Computed values

Q: What does DFT-PBE give for Pb2HfSnO6 (P4/mmm)?
A: The effective mass of electrons is 0.27 m_e.

Q: What does DFT-PBE give for MgV2O4 (Imma)?
A: The density of electronic states g(E) within roughly 0.4 eV on either side of the Fermi level is 0.425 states/eV per atom, the degree of spin polarisation around EF is 92.39 % and the largest on-site spin moment is 2.023 Bohr magnetons.
In the lab, MgV2O4 (tetragonally distorted spinel, I-4m2) shows an ordered moment of 0.47 μB (for V, neutron diffraction).

Task: estimate the PBE+U result for CsEuI3 (P6_3/mmc).
Answer: cell volume per atom 53 Å3/atom

Task: estimate the DFT (LDA) result for NiRhAl2 (P4/mmm).
Answer: density of electronic states g(E) within roughly 0.2 eV on either side of the Fermi level 0.402 states/eV per atom and avg. Fermi velocity vF 4.928 10⁵ m/s

Task: estimate the DFT-r2SCAN result for VZrTi2N4 (C2/m).
Answer: density 6.014 g cm⁻³, mean nearest-neighbour distance 2.088 Å, unit-cell parameter a 10.14 Å, b-axis lattice constant 3.075 Å, cell length c 5.288 Å and β (conventional cell) 99.96 deg

Task: estimate the DFT (LDA) result for AgPd2Sb2 (P-3m1) (at p = 2 GPa).
Answer: density of electronic states g(E) within roughly 0.2 eV on either side of the Fermi level 0.410 states/eV per atom

Q: What does DFT (LDA) give for Pd2Ge (P63/mmc) (at 4.5 GPa)?
A: The density of electronic states g(E) within roughly 0.2 eV on either side of the Fermi level is 0.514 states/eV per atom.

Q: What does HSE06@PBE give for HfZrO4 (P-3m1) (+6.75% shear strain between [1-100] and [11-20])?
A: The calculated minimum direct energy gap is 6.129 eV.

Q: What does DFT-PBEsol give for RhAl3 (P4/mmm)?
A: The density is 5.077 g cm⁻³, the mean nearest-neighbour distance is 2.645 Å, the unit-cell parameter a is 2.843 Å, the cell length c is 7.441 Å and the mean Rh-site bond distance (CN = 12) is 2.667 Å.

Task: estimate the DFT-PBE result for TaNb (P4/nmm) ((001) biaxial strain, ε = -1%).
Answer: cell volume per atom 18 Å3/atom

Q: What does PBE+D3(BJ) give for Ga2TeSe (R3m) (under biaxial strain of -2.25% in the (0001) plane, other dimensions fixed) (remark: without LO-TO splitting)?
A: The top zone-centre optical mode is 299 cm^-1.

Task: estimate the MACE-MPA-0 (machine-learned potential) result for MoSn2 (I4/mmm).
Answer: C44 58.75 GPa, isotropic Poisson ratio (VRH) 0.316, polycrystalline longitudinal elastic wave velocity vl 4.076 km s⁻¹, speed of sound (shear waves, polycrystal) 2.115 km s⁻¹ and Debye temperature ΘD from the average sound velocity 261.6 K

Task: estimate the LAK result for Ti3PdSi4 (Pm) ((001) biaxial strain, ε = -2%).
Answer: density of electronic states g(E) within roughly 0.2 eV on either side of the Fermi level 0.555 states/eV per atom

Task: estimate the DFT-PBEsol result for TiPd2Zn (P4/mmm).
Answer: density of electronic states g(E) within roughly 0.2 eV on either side of the Fermi level 0.894 states/eV per atom and avg. Fermi velocity vF 2.759 10⁵ m/s

Task: estimate the DFT (LDA) result for Li2TaSbO6 (R3) ((0001) biaxial strain, ε = +0.5%).
Answer: relative change in the (0001) interplanar spacing -0.339 %

Q: What does rVV10 give for MoHfS4 (P-6m2)?
A: The density of electronic states g(E) within roughly 0.2 eV on either side of the Fermi level is 0.221 states/eV per atom, the VRH shear modulus G is 22.98 GPa, the polycrystalline Young's modulus (Hill) is 59.80 GPa, the C11 is 159.9 GPa, the C12 is 63.34 GPa and the C13 is 10.96 GPa.

Q: What does revPBE give for NaAuSe (P4/nmm)?
A: The calculated band gap is 0.0 eV.

Q: What does DFT-PBEsol give for Pb2HfTiO6 (P4mm) (+1.6% biaxial strain in the (001) plane)?
A: The mh* (harmonic average over directions) is 0.569 m_e.

Task: estimate the DFT-PBE result for HfZr (Pm-3m).
Answer: cell volume per atom 23 Å3/atom

Q: What does DFT-PBEsol give for GeSn5N8 (Pm) (remark: doubtful: the gap is so narrow that the bands may be inverted)?
A: The effective mass of electrons is 0.11 m_e.

Task: estimate the DFT-PBE result for PbCdS2 (R3m).
Answer: mh* (harmonic average over directions) 0.981 m_e

Q: What does DFT-PBEsol give for Sr2RuSnO6 (P4/mbm)?
A: The formation energy is -2.1 eV per atom.

Q: What does DFT-PBE give for Ba2SrTi3O9 (Pmm2) (remark: doubtful: the cell's symmetry or starting geometry may have kept it from a lower structure)?
A: The mean nearest-neighbour distance is 2.078 Å, the distance from strontium to the closest atom in its first coordination shell is 2.668 Å and the longest Sr–neighbour distance in the first coordination sphere is 3.472 Å.

Q: What does DFT-PBE give for ScGaN2 (P4/mmm) (in the unit cell of ScInN2)?
A: The bulk modulus is 96 GPa.